DFT results

Al<sub>4</sub>CuCo [R-3m, No. 166]; revTPSS; enthalpy of formation: -0.2 eV/atom
GaNaH<sub>4</sub> [F-43m, No. 216]; MACE-MPA-0 (machine-learned potential); atomic volume: 15 Å3/atom [experiment: GaNaH4 (Cmcm): volume = 13.32 Å³/atom (diffraction)]
SrZn2P2 [I4/mmm]; SOGGA11; lowest q = 0 optical phonon frequency ν<sub>opt</sub> (minus sign if imaginary): 69.04 cm-1
Zn<sub>3</sub>Cd<sub>2</sub>MgTe<sub>6</sub> [P3m1, No. 156]; HSE06 hybrid DFT; calculated bandgap: 1.8 eV